[r²SCAN] Zr2CIn MAX phase: bulk modulus B_0 = 126 GPa; vs experiment: bulk modulus 127 GPa (MAX phase)
[MACE-MPA-0 (machine-learned potential)] Sn2CGe (space group #156): bulk modulus B_0 = 69 GPa
[PET-OMAD-S (machine-learned potential)] ZnSiN2 (space group #160): bulk modulus B_0 = 182 GPa
[r²SCAN] Cu2In2SeS3 (space group C2): bulk modulus B_0 = 70 GPa
[GGA-PBEsol] LiMgBi (space group P4/nmm): bulk modulus B_0 = 37 GPa
[MS2] Mo: bulk modulus B_0 = 278 GPa; vs experiment: bulk modulus 260 GPa (bcc, 293 K, adiabatic)
[MACE-MPA-0+D3(BJ) (machine-learned potential)] Al4Se3S (space group #156): bulk modulus B_0 = 40 GPa
[revPBE+D3(BJ)] Hg2Zn2S3Se (space group P3m1): bulk modulus B_0 = 61 GPa
[BLYP+D3] CdZnCl4 (space group #12): bulk modulus B_0 = 40 GPa
[PET-OMat-S (machine-learned potential)] Zn5S4Se (space group #160): bulk modulus B_0 = 67 GPa
[optB88-vdW] Ge2SSe (space group #166): bulk modulus B_0 = 59 GPa
[PET-OMat-S (machine-learned potential)] Ga3Al3P2N4 (space group Cm): bulk modulus B_0 = 133 GPa
[SevenNet-l3i5 (machine-learned potential)] CdZn2In2O6 (space group #160): bulk modulus B_0 = 126 GPa
[GGA-PBE] SnPbSi6 (space group R3m), on the lattice of SnGeSi6: bulk modulus B_0 = 84 GPa
[PET-OMat-S (machine-learned potential)] Ga5B2N7 (space group #160): bulk modulus B_0 = 198 GPa
[PET-OMat-S (machine-learned potential)] Ni4GeSi3 (space group Pm): bulk modulus B_0 = 156 GPa
[r2SCAN+D3(BJ)] Ca6GaN5 (space group #193), with the lattice vectors of Sr6GaN5: bulk modulus B_0 = 31 GPa
[Stillinger-Weber (force field)] CdHg4ZnS6 (space group #8): bulk modulus B_0 = 67 GPa
[PET-MAD-S 1.6 (machine-learned potential)] SnGe (space group #186): bulk modulus B_0 = 51 GPa
[DFT-LDA] ScSnSe2I (space group I-4m2): bulk modulus B_0 = 45 GPa
[PET-MAD-S 1.6 (machine-learned potential)] NaCl-type SnSe: bulk modulus B_0 = 50 GPa; vs experiment: SnSe (alpha-SnSe, GeS type, orthorhombic Pnma): bulk modulus 31.1 GPa (synchrotron powder XRD in DAC)
[MACE-MPA-0 (machine-learned potential)] CuBiO2 (space group #62): bulk modulus B_0 = 78 GPa
[BLYP] willemite-II Si3N4 (space group #220): bulk modulus B_0 = 232 GPa; vs experiment: Si3N4 (β, P63/m): bulk modulus 234 GPa (ceramic, hot-pressed, textured)
[MACE-MPA-0+D3(BJ) (machine-learned potential)] Cu2HgSiSe4 (space group #82): bulk modulus B_0 = 65 GPa
[PET-OMat-S (machine-learned potential)] MnVO4 (space group #65): bulk modulus B_0 = 203 GPa
[MACE-MPA-0 (machine-learned potential)] HgMg3S2Se2 (space group P3m1): bulk modulus B_0 = 49 GPa
[SevenNet-l3i5 (machine-learned potential)] As2SiO5 (space group #36): bulk modulus B_0 = 56 GPa
[MACE-MPA-0 (machine-learned potential)] CoPd2Si6 (space group Immm): bulk modulus B_0 = 144 GPa
[PET-OMAD-S (machine-learned potential)] IrPb (space group #166): bulk modulus B_0 = 141 GPa
[vdW-DF-C09] open-framework Si (Si24) (space group Cmcm): bulk modulus B_0 = 79 GPa; vs experiment: bulk modulus 91 GPa (powder, synchrotron X-ray diffraction in a diamond anvil cell)
[GGA-PBEsol] MoAg (space group Cmmm): bulk modulus B_0 = 195 GPa
[GGA-PBEsol] tetragonal perovskite SrTaNO2: bulk modulus B_0 = 191 GPa